Computed values

CdCuBe4 (space group F-43m, no. 216); r2SCAN (remark: doubtful); electronic density of states near the Fermi level (within about 0.4 eV) 0.147 states/eV per atom
In2CuAgTe4 (space group I-4, no. 82), Ge at the In position (Ge(In)) (site 1 of 2), 1-in-8 replacement; HSE06; maximum spin magnetic moment on a single atom 0.080 μB
hexagonal GdCl3(0001), 4.0 Å slab; PBEsol; electron affinity 5.33 eV
B20 CoGe(001) (space group P2_13, no. 198), 9.3 Å slab; PBEsol; calculated energy band gap 0.00 eV; vs lab value: bulk CoGe (P213): band gap 0 eV (metallic, no gap)
NbWSe4 (space group Cm); r2SCAN (remark: doubtful: it includes the strain energy of another functional's geometry); E_f -0.78 eV atom⁻¹
LuF3 (space group P-3m1); PBEsol; a 3.808 Å; cell length c 4.204 Å; mass per unit volume 7.298 g/cm3; nearest-neighbor distance averaged over all atoms 2.174 Å; shortest nearest-neighbor distance 2.102 Å; vs lab value: LuF3 (Pnma): density 8.33 g/cm³
WGeSi(001) (space group C2/m, no. 12), 18.3 Å slab; PBEsol; electronic density of states near the Fermi level (within about 0.2 eV) 0.376 states/eV per atom
ZnMgNa4Si2O8 (space group P1, no. 1); PBE; formation energy referenced to the Pc phases of Na2MgSiO4 and Na2ZnSiO4 -0.156 meV/atom